{"compound": "SrPd3Au2", "space_group": "P6/mmm", "method": "SCAN", "remark": "doubtful: it includes the strain energy of another functional's geometry", "formation energy [eV/atom]": -0.55}
{"compound": "Ba2Sb2O5", "space_group": "P21/c", "method": "r²SCAN", "highest zone-centre vibration of the computed cell [cm⁻¹]": 657.0}
{"compound": "orthorhombic nickel monogermanide", "space_group": "Pnma", "system": "(001) plane strained biaxially by -1%", "method": "HSE06", "lowest optical phonon at the zone centre (negative if imaginary) [cm⁻¹]": 108.6}
{"compound": "RhPt3", "space_group": "Pmmm", "method": "r²SCAN", "volume [Å³/atom]": 14.9}
{"compound": "SrCaBiSbO6", "space_group": "R3", "method": "r²SCAN", "electron effective mass [m_e]": 0.54}
{"compound": "Cu2FeSiS4", "space_group": "I-42m", "method": "LDA", "remark": "not the ground state; doubtful: it includes the strain energy of another functional's geometry", "formation energy [eV/atom]": -0.48}
{"compound": "LiGaCl4 (lithium tetrachlorogallate)", "space_group": "I-4", "method": "HSE06", "theoretical smallest direct gap [eV]": 6.477}
{"compound": "Sr2NbO4", "space_group": "I4/mmm", "method": "MACE-MPA-0 (machine-learned potential)", "volume [Å³/atom]": 15.0}
{"compound": "MgHfIrZn", "space_group": "F-43m", "system": "cell parameters taken from MgTiIrZn", "method": "BLYP", "density of states within about 0.2 eV of the Fermi level [states/eV per atom]": 0.540, "mean Fermi velocity [10⁵ m/s]": 4.952}
{"compound": "Sn2Ge2RuP4", "space_group": "P1", "method": "HSE06", "highest zone-centre vibration of the computed cell [cm⁻¹]": 399.9, "energy of mixing from Ge4RuP4 and Sn4RuP4 in the P1 structure [meV/atom]": 37.96}
{"compound": "TaTiRu4Rh2", "space_group": "P4/mmm", "method": "PET-OMat-S (machine-learned potential)", "formation energy [eV/atom]": -0.32}
{"compound": "Ti3Au2In", "space_group": "P4/mmm", "method": "MACE-MPA-0 (machine-learned potential)", "volume [Å³/atom]": 17.8}
{"compound": "geversite (platinum diantimonide)", "experiment": "highest zone-centre phonon = 202 cm⁻¹ (single crystal, 295 K, far-infrared reflectivity)", "method": "LDA", "remark": "without LO-TO splitting", "highest zone-center phonon [cm-1]": 200}
{"compound": "CuCdGaS3", "space_group": "Cm", "method": "PBEsol", "theoretical smallest direct gap [eV]": 0.249}
{"compound": "Ti4Cu3Hg", "space_group": "I4/mmm", "method": "HSE06", "theoretical band gap [eV]": 0.00}
{"compound": "MgAg2Se4", "space_group": "I4_1/a", "method": "LDA", "remark": "doubtful: the average over energy may be far from the value at the Fermi level itself, and can even change the other way", "density of states within about 0.4 eV of the Fermi level [states/eV per atom]": 0.314}
{"compound": "NbTaSi2C4", "space_group": "P3m1", "system": "-0.8% uniaxial strain along [11-20]", "method": "BEEF-vdW", "density of states within about 0.2 eV of the Fermi level [states/eV per atom]": 0.393, "energy relative to the unstrained cell [meV/atom]": 0.849, "uniaxial stress, positive in tension [GPa]": -2.607}
{"compound": "Al4Pb", "space_group": "I4/m", "method": "optB88-vdW", "remark": "without LO-TO splitting", "highest zone-center phonon [cm-1]": 242}
{"compound": "SrCaAu2Sb2", "space_group": "Cm", "method": "HSE06", "theoretical band gap [eV]": 0.00}
{"compound": "NiPtGe", "space_group": "F-43m", "method": "PBEsol+DMFT", "largest lasting moment of a d shell in the paramagnet [μB]": 0.083, "largest instantaneous moment of a d shell [μB]": 0.977, "mass enhancement of the quasiparticles": 1.250}
{"compound": "Ga7P4N3", "space_group": "R3m", "method": "PBEsol", "lowest optical phonon at the zone centre (negative if imaginary) [cm⁻¹]": 46.18}
{"compound": "ZnBi2F8", "space_group": "C2/m", "method": "HSE06", "remark": "without LO-TO splitting", "highest zone-center phonon [cm-1]": 527}
{"compound": "Cs2SrFeO6", "space_group": "Fm-3m", "method": "PBEsol", "remark": "not the ground state; doubtful", "longitudinal speed of sound in a polycrystal [km/s]": 4.625, "transverse speed of sound in a polycrystal [km/s]": 2.556, "elastic Debye temperature [K]": 333.9}
{"compound": "K4Na2AsBi", "space_group": "P-6m2", "method": "PBEsol", "shear modulus (Hill average) [GPa]": 9.30, "Young's modulus (Hill average) [GPa]": 23.16, "elastic constant C11 [GPa]": 30.09, "elastic constant C12 [GPa]": 10.93, "elastic constant C13 [GPa]": 6.79, "elastic constant C33 [GPa]": 27.56}
{"compound": "alpha-silver gallate", "space_group": "R-3m", "system": "uniaxial strain ∥ [0001]: -3%", "method": "r2SCAN+D4", "energy relative to the unstrained cell [meV/atom]": 15.48, "uniaxial stress, positive in tension [GPa]": -13.56}
{"compound": "HfVBr6", "space_group": "P-31m", "method": "HSE06+D3(BJ)", "formation energy [eV/atom]": -1.70}
{"compound": "Al2In2PAsSb2", "space_group": "Fmm2", "system": "+2% uniaxial strain along [100], other dimensions held", "method": "r²SCAN", "energy relative to the unstrained cell [meV/atom]": 3.667, "uniaxial stress, positive in tension [GPa]": 2.061}
{"compound": "VTiCN", "space_group": "R3m", "method": "HSE06", "density of states within about 0.2 eV of the Fermi level [states/eV per atom]": 0.296, "mean Fermi velocity [10⁵ m/s]": 5.748}
{"compound": "Ti3Pt2PdZn2Al", "space_group": "Amm2", "method": "r²SCAN", "volume [Å³/atom]": 15.0}
{"compound": "MgZnHfO4", "space_group": "Imma", "method": "PBEsol", "static dielectric constant": 15.2}
{"compound": "GeSi8C", "space_group": "R3m", "system": "(10-10) plane strained biaxially by +1.5%", "method": "PET-OMat-S (machine-learned potential)", "volume [Å³/atom]": 19.0}
{"compound": "VGeS4", "space_group": "I4_1md", "method": "PBEsol", "remark": "doubtful: the cell and its end members may not have kept one structure", "energy of mixing from VS2 and GeS2 in the P42/mnm structure [meV/atom]": -8.098}